{"formula": "PbCd4Se5", "sg": "Imm2, orthorhombic", "xc": "LDA", "mean electron mass [m_e]": 0.54}
{"formula": "ordered Sr0.5Ca0.5Br", "sg": "R-3m, rhombohedral", "case": "-1.5% uniaxial strain parallel to [1-100]", "xc": "r2SCAN", "lattice constant c [Å]": 29.49, "density [g/cm³]": 2.979, "mean distance to the nearest neighbour [Å]": 3.078, "shortest distance from Br to its first shell of neighbours [Å]": 3.041, "longest distance from Br to its first shell of neighbours [Å]": 3.189, "mean transverse strain [%]": 0.385}
{"formula": "ZrNb2C", "sg": "Cmmm", "xc": "LDA", "density of states within about 0.2 eV of the Fermi level [states/eV per atom]": 0.643, "mean Fermi velocity [10⁵ m/s]": 3.094}
{"formula": "reidite (zirconium silicate)", "sg": "I41/a, tetragonal", "xc": "PBEsol", "remark": "without LO-TO splitting", "top optical phonon [cm-1]": 869, "expt.": "highest zone-centre phonon = 887 cm⁻¹ (298 K, Raman)"}
{"formula": "Cu2ZnZrSe4", "sg": "I-4, tetragonal", "xc": "HSE06", "mean electron mass [m_e]": 0.56}
{"formula": "Tl2ZrCl4IBr", "sg": "Cm, monoclinic", "case": "biaxially strained by +1.5% in the (001) plane", "xc": "DD-r2SCANH", "calculated band gap [eV]": 4.51}
{"formula": "wurtzite ZnSe", "sg": "P63mc", "case": "+1% uniaxial strain along [11-20]", "xc": "rMS-RPBEl", "calculated band gap [eV]": 1.55, "expt.": "unstrained ZnSe (P63mc): band gap = 2.87 eV (single crystal, 15 K, optical transmission)"}
{"formula": "ordered Ba0.5Ca0.5F", "sg": "R-3m, rhombohedral", "xc": "PBEsol", "bulk modulus [GPa]": 41}
{"formula": "Sr2HFCl2", "sg": "P-4m2", "xc": "HSE12", "remark": "without LO-TO splitting", "top optical phonon [cm-1]": 909}
{"formula": "AgZnPO4 (silver zinc phosphate)", "sg": "I-4, tetragonal", "case": "biaxially strained by +0.8% in the (001) plane", "xc": "MS0", "energy relative to the unstrained cell [meV/atom]": 0.338, "mean in-plane stress, positive in tension [GPa]": 0.556}
{"formula": "CdS (cadmium sulphide)", "sg": "R3m, rhombohedral", "xc": "PBEsol", "calculated band gap [eV]": 1.06, "expt.": "CdS (wurtzite, P63mc): band gap = 2.41 eV (direct)"}
{"formula": "EuFeGe3", "sg": "I4mm", "xc": "N12", "energy of formation [eV/atom]": -0.51}
{"formula": "TiFeNiAl", "sg": "F-43m, cubic", "case": "biaxially strained by +1.5% in the (001) plane", "xc": "PET-OMat-S (machine-learned potential)", "volume [Å³/atom]": 12.7}
{"formula": "BaTaNbO6", "sg": "Cm, monoclinic", "xc": "LDA", "volume [Å³/atom]": 15.2}
{"formula": "SrNiRuGe2", "sg": "I-4m2", "xc": "HISS", "volume [Å³/atom]": 18.2}
{"formula": "Cd2AsAt", "sg": "I-42d, tetragonal", "xc": "PET-MAD-S 1.6+D3(BJ) (machine-learned potential)", "volume [Å³/atom]": 34.3}
{"formula": "Ag2Zn2TeO6", "sg": "C2/m, monoclinic", "case": "under 16 GPa pressure", "xc": "PBEsol", "volume [Å³/atom]": 11.3}
{"formula": "Na2AuBr", "sg": "Fm-3m, cubic", "xc": "vdW-DF3-opt2", "lowest optical phonon at the zone centre (negative if imaginary) [cm⁻¹]": 64.78}
{"formula": "Ta2NbAsP2", "sg": "Amm2", "case": "-3% uniaxial strain along [001]", "xc": "TM", "density of states within about 0.2 eV of the Fermi level [states/eV per atom]": 0.136, "energy relative to the unstrained cell [meV/atom]": 10.21, "uniaxial stress, positive in tension [GPa]": -6.676}
{"formula": "Nb2GaC (niobium gallium carbide)", "sg": "R3m, rhombohedral", "xc": "SCAN", "density of states within about 0.2 eV of the Fermi level [states/eV per atom]": 0.378, "mean Fermi velocity [10⁵ m/s]": 5.033}
{"formula": "ordered Sc0.2Al0.8N", "sg": "I-4m2, tetragonal", "xc": "PET-MAD-S 1.6+D3(BJ) (machine-learned potential)", "energy of formation [eV/atom]": -1.68}
{"formula": "Zr2AgIn", "sg": "P4/mmm", "xc": "HISS", "calculated band gap [eV]": 0.00}
{"formula": "Ta3S2", "sg": "I4/mmm, tetragonal", "case": "with the lattice vectors of V3S2", "xc": "r2SCAN+D3(BJ)", "remark": "doubtful: a control may not isolate what it is meant to, or may not be quite as described; without LO-TO splitting", "top optical phonon [cm-1]": 429}
{"formula": "RbAgS", "sg": "P-6m2, hexagonal", "xc": "RPA@r2SCAN", "energy of formation [eV/atom]": -0.81}